Calculated properties

Compound  Space group  System  Functional  Result  measured
As2In3P  P3m1, #156  -  HSE03  calculated minimum direct energy gap 0.526 eV  As2In3P (alloy, F-43m): band gap 0.7 eV (0 K, transmission edge and photoluminescence)
cubic AlN  F-43m, #216  -1.6% equibiaxial strain in (110)  PBE+D3(BJ)  calculated Eg 3.2 eV  unstrained AlN (zincblende, F-43m): band gap 5.34 eV
Cl4IRb5  P4/mmm, #123  in the unit cell of Cs5Cl4I  HSE03  calculated Eg 4.2 eV  -
AlGaInN3  Cc, #9  +2.4% equibiaxial strain in (100)  r2SCAN meta-GGA  calculated Eg 1.9 eV  -
O3PbRb2  Cmcm, #63  -  DFT (PBEsol)  conduction-band effective mass 0.42 mₑ  -
CsW2P2  I4/mmm  -  MACE-MPA-0 (machine-learned potential)  enthalpy of formation -0.2 eV/atom  -
HgS2Zn  P63mc, #186  -  r2SCAN meta-GGA  unit-cell edge length a 3.974 Å; lattice constant c 26.50 Å; ρ_calc 6.050 g/cm^3; average nearest-neighbour interatomic distance 2.388 Å; shortest S–neighbor distance in the first coordination shell 2.312 Å; d_max from S to its first coordination shell 2.540 Å  -
HfN2Zr  P4/mmm, #123  -  vdW-DF-C09  density of states within about 0.2 eV of the Fermi energy 0.308 states/eV per atom; Fermi-surface average of vF 10.29 10⁵ m/s  -